HSE06 hybrid DFT run on La2CoAg (P2_1/m, #11) finished: calculated band gap = 0.0 eV
HSE06 hybrid DFT run on ordered YSc1.5Ga0.5N3 (C2/m, #12) finished: calculated widest band gap in the vicinity of the Fermi level = 1.356 eV, calculated electronic gap between occupied and empty levels = 1.356 eV
DFT (PBEsol) run on Li3TaO4 (P2/c, #13) finished: calculated widest band gap in the vicinity of the Fermi level = 4.566 eV, calculated electronic gap between occupied and empty levels = 4.566 eV [measured: Li3TaO4 (alloy, Fm-3m): band gap = 4.65 eV]
r²SCAN+D3(BJ) run on AuAg2In (P4/mmm, #123) finished: D(E) averaged from about 0.4 eV below to about 0.4 eV above EF = 0.309 states/eV per atom
GAM run on LiBaGaP2(001) slab (C2/m, #12), 8.3 Å film (remark: doubtful: it includes the strain energy of another functional's geometry) finished: surface energy = 0.4 J/m2
DFT (PBEsol) run on Sr2RuGa3(10-10) slab (P6_3/mmc, #194), 14.9 Å film finished: D(E) averaged from about 0.2 eV below to about 0.2 eV above EF = 0.586 states/eV per atom
HSE06 hybrid DFT run on PtPd3Ga4 (R3, #146), Al substituting for Ga (Al_Ga) (next to 6 Ga, 6 Pd and 1 Pt), 1 in 16 finished: D(E) averaged from about 0.4 eV below to about 0.4 eV above EF = 0.213 states/eV per atom
HSE06 hybrid DFT run on Sr2SnO4 (P4_2/ncm, #138), Ru substituting for Sn (Ru_Sn), 1 in 4 finished: calculated electronic gap between occupied and empty levels = 2.006 eV, total magnetic moment per cell = 2 μB, maximum site-projected spin moment = 1.304 μB
SevenNet-l3i5+D3(BJ) (machine-learned potential) run on In3Ga3SSe5 (Cm) finished: VRH shear modulus G = 11.48 GPa, aggregate Young's modulus Y (VRH) = 30.20 GPa, VRH Poisson's ratio = 0.316
WC run on La4YSn3 (I4/mcm), (101) surface, 11.1 Å film finished: D(E) averaged from about 0.2 eV below to about 0.2 eV above EF = 1.174 states/eV per atom
HSE06+SOC run on Cs2SnBr2Cl4 (I4/mmm), I substituting for Br, 1 in 8 (remark: doubtful) finished: calculated widest band gap in the vicinity of the Fermi level = 2.743 eV
r²SCANh run on Sr2ScTaO6 (C2/m, #12) finished: calculated widest band gap in the vicinity of the Fermi level = 4.820 eV, calculated electronic gap between occupied and empty levels = 4.820 eV
r2SCAN meta-GGA run on ScTi3Ni8 (R3m, #160) finished: volume = 13 A^3/atom
HSE06 hybrid DFT run on ZrIrCuAl (F-43m), (110) surface, 4.4 Å film (remark: doubtful: it includes the strain energy of another functional's geometry) finished: surface energy = 1.7 J/m2
r2SCAN meta-GGA run on Hf3NbMo2N6 (R3, #146), W substituting for Hf (W_Hf) (site 3 of 3), 1 in 12 (remark: doubtful) finished: ΔE_sub = 2.5 eV
r²SCAN+SOC run on TiNbWAl9 (Cm), Ta substituting for Nb, 1 in 5 (remark: doubtful: it includes the strain energy of another functional's geometry) finished: ΔE_sub = 0.5 eV
DFT-LDA run on MgCuP (P4/nmm), (001) surface, 18.3 Å film finished: electron affinity = 3.2 eV
DFT-LDA run on ordered CdSn0.5Ge0.5As2(100) slab (I-42m, #121), 11.8 Å film finished: E_vac − E_VBM = 5.0 eV
HSE06 hybrid DFT run on ScCoZn (P31m, #157), neutral Co-on-Zn antisite defect (Co_Zn), 27-atom cell finished: D(E) averaged from about 0.4 eV below to about 0.4 eV above EF = 0.441 states/eV per atom, spin polarisation of the electronic states near the Fermi level = 2.32 %, total magnetic moment per cell = 10.29 μB, maximum site-projected spin moment = 1.879 μB
PET-OMat-S (machine-learned potential) run on Sc4Y4As4BiSb3 (R3m) finished: VRH shear modulus G = 36.13 GPa, aggregate Young's modulus Y (VRH) = 91.95 GPa, single-crystal elastic constant C11 = 110.6 GPa, single-crystal elastic constant C12 = 37.44 GPa, single-crystal elastic constant C13 = 52.36 GPa, single-crystal elastic constant C33 = 100.5 GPa
HSE06 hybrid DFT run on MgPt6Al (P4/mmm, #123), neutral Al vacancy defect (Vac_Al), 32-atom cell, from the pure elements (remark: doubtful: it includes the strain energy of another functional's geometry) finished: energy of formation = 4.1 eV
HISS+SOC run on Ag2CdGeSe2Te2(110) slab (Fmm2, #42), 6.1 Å film finished: calculated band gap = 1.9 eV
BEEF-vdW run on SnSbTe3 (P2_1/m, #11), P substituting for Sb (P_Sb), 1 in 8 finished: D(E) averaged from about 0.4 eV below to about 0.4 eV above EF = 0.481 states/eV per atom
AM05 run on CrCo2(010) slab (Cmcm, #63), 12.8 Å film finished: total magnetic moment per atom = 0.3 μB/atom